When Ga4TeSe2S (Cm) is calculated with rev-vdW-DF2, the lattice parameter along the a axis is 10.92 Å, the b lattice parameter is 6.347 Å, the unit-cell parameter c is 7.721 Å, the ρ is 5.127 g/cc, the average distance from each atom to its closest neighbor is 2.546 Å and the lattice angle β of the conventional cell is 133.8 °. We ran PBEsol on intermetallic CuZn₃Sn₂ (Pmm2) and found that its computed Eg is 0.00 eV. We ran LDA on intermetallic Mn₂FeCoNi₁₂ (Pmmm) and found that its total magnetic moment per atom is 1.13 Bohr magnetons per atom. We ran vdW-DF on intermetallic MnFePt₃Ni₃ (Pmm2) and found that its density of states within about 0.2 eV of the Fermi energy is 0.674 states/eV per atom, its spin polarization near EF is -28.32 % and its maximum spin magnetic moment on a single atom is 3.491 μB. We ran PBE on ilmenite-type MgGeO₃ (R-3) and found that its computed minimum direct energy gap is 3.810 eV. When MgGeO3 (Pbca) is measured, the optical gap is 5.68 eV (polycrystal, 295 K, diffuse reflectance). When sinoite (Si₂N₂O) (at 8 GPa) is calculated with PBEsol+D3, the computed minimum direct energy gap is 5.597 eV. We ran PBEsol on zirconium titanium nitride (ZrTiN₂) (R-3m) and found that its lattice parameter along the a axis is 3.106 Å, its unit-cell parameter c is 15.15 Å, its ρ is 6.575 g/cc and its average distance from each atom to its closest neighbor is 2.169 Å. When cadmium cobalt oxide (CdCoO₂) (R-3m) is calculated with PBEsol (remark: doubtful: the average over energy may be far from the value at the Fermi level itself, and can even change the other way), the density of states within about 0.2 eV of the Fermi energy is 0.931 states/eV per atom. When CaMgAsI (Pmm2) (+3% biaxial strain in the (001) plane, other dimensions held) is calculated with HSE06@PBE, the computed Eg is 1.70 eV. When strontium vanadium iron oxide (SrVFeO₄) (Cm) is calculated with r²SCAN, the total magnetic moment per atom is 0.00 Bohr magnetons per atom. We ran LDA on Ru3Co (P-6m2) (-2% biaxial strain in the (0001) plane) and found that its density of states within about 0.2 eV of the Fermi energy is 1.177 states/eV per atom and its ⟨vF⟩ is 3.751 10⁵ m/s. We ran PBE on cobalt nickel silicide (Co₃NiSi₈) (C2/m) (+2.4% biaxial strain in the (100) plane) and found that its lattice parameter along the a axis is 12.41 Å, its b lattice parameter is 3.886 Å, its unit-cell parameter c is 6.727 Å, its ρ is 4.790 g/cc, its average distance from each atom to its closest neighbor is 2.321 Å and its shortest Co–neighbor distance in the first coordination shell is 2.303 Å. We ran PBEsol on cesium gold selenide (CsAu₄Se₃) (P4/mmm) and found that its D(EF) is 0.370 states/eV per atom. We ran Stillinger-Weber (force field) on Hg7S2Se5 (R3m) and found that its Voigt–Reuss–Hill shear modulus is 20.16 GPa, its aggregate Young's modulus Y (VRH) is 53.99 GPa, its C11 is 85.66 GPa, its C12 is 42.96 GPa, its C13 is 39.56 GPa and its C33 is 88.29 GPa. When WCrAl10 (P312) is calculated with SevenNet-l3i5 (machine-learned potential), the C44 is 40.45 GPa. When cadmium mercury sulfide (CdHgS₂) (P-4m2) is calculated with HSE06, the computed minimum direct energy gap is 1.161 eV.